Compound & Space group & System & Functional & Remark & Result & observed \\
\hline
Sc$_2$InAlN$_4$ & P2/m, #10 & - & DFT-PBEsol & - & bulk modulus 212 GPa & - \\
Zn$_2$Sn$_2$As$_3$Sb & C2, #5 & -0.8% biaxial strain in the (001) plane & DFT-r2SCAN & - & longest distance from Zn to its first shell of neighbours 2.613 Å; strain normal to the (001) plane 0.640 % & - \\
PtCu3 & Pm-3m & - & DFT-r2SCAN & without LO-TO splitting & top optical phonon 234 cm⁻¹ & - \\
SbS & P$\bar{3}$m1, #164 & - & DFT (LDA) & doubtful: it relaxed to a cell whose proportions differ from the given one's by over 8%; without LO-TO splitting & top optical phonon 276 cm⁻¹ & - \\
La6P4TeSe & C2/m & - & optB86b-vdW & - & density of states within about 0.4 eV of the Fermi level 0.362 states/eV per atom & - \\
D019 Ni$_3$Sn & - & - & DFT-HSE06 & - & density of states within about 0.2 eV of the Fermi level 0.325 states/eV per atom & - \\
MgZr2Ge & P4/mmm & - & PET-MAD-S 1.6 (machine-learned potential) & - & volume 20 Å³ per atom & - \\
AuSbAs & P3m1, #156 & - & DFT-HSE06 & without LO-TO splitting & top optical phonon 145 cm⁻¹ & - \\
W$_8$Hg & I4/mmm, #139 & +3.6% uniaxial strain along [001], other dimensions held & DFT-r2SCAN & - & computed band gap 0.0 eV & - \\
In3Al2AsSb4 & R3m & at 2 GPa & optPBE-vdW & without LO-TO splitting & top optical phonon 346 cm⁻¹ & - \\
Ga3Al4N7 & R3m & - & DFT-PBEsol & - & long-wavelength refractive index (mean over directions) 2.267; birefringence (extraordinary less ordinary index) -0.006 & - \\
Zn$_2$Y & Fd$\bar{3}$m, #227 & - & DFT (LDA) & - & energy of formation -0.4 eV per atom & Zn2Y (Imma): formation enthalpy = -143.8 kJ/mol (powder, 298 K, zinc vapour pressure by dew point) \\
Ca$_2$SnSeS$_2$ & C2, #5 & - & PET-OMAD-S (machine-learned potential) & - & volume 24 Å³ per atom & - \\
GaAsSe4 & P-42c & - & r2SCAN+D3(BJ) & - & mean electron mass 0.74 electron masses & - \\
Hg$_2$SnGeAs$_4$ & I$\bar{4}$2m, #121 & - & DFT-r2SCAN & - & density of states within about 0.4 eV of the Fermi level 0.150 states/eV per atom; highest zone-centre vibration of the computed cell 251.7 cm⁻¹ & - \\
Hf2Mn3Ga & R-3m & - & HISS & without LO-TO splitting & top optical phonon 340 cm⁻¹ & - \\